DFT results

- hexagonal FeCoPt (P6_3/mmc), under an applied pressure of 6 GPa: DFT-LDA volume 12 Å³/atom
- tetragonal KAlSiO4 (I-4), biaxial ε_∥ = -0.5%, (001) plane: DFT (PBEsol) volume 15 Å³/atom [experimental value: unstrained KAlSiO4 (P63): volume 14.32 Å³/atom (diffraction)]
- tetragonal Fe2CoPt2Ni (P4mm): MACE-MPA-0 (machine-learned potential) volume 13 Å³/atom
- Ni3AgSn2Bi (Cm): MACE-MPA-0 (machine-learned potential) volume 18 Å³/atom
- Ti3Mo3CN2 (P31m): r2SCAN meta-GGA volume 12 Å³/atom
- orthorhombic Os2Au5Si (Pbam): r2SCAN meta-GGA volume 16 Å³/atom
- trigonal TiHf2S6 (P-31m): rev-vdW-DF2 volume 21 Å³/atom
- bcc Cr, biaxial ε_∥ = +0.5%, (001) plane: r2SCAN meta-GGA volume 11 Å³/atom [experimental value: unstrained Cr (Im-3m): volume 11.99 Å³/atom (diffraction)]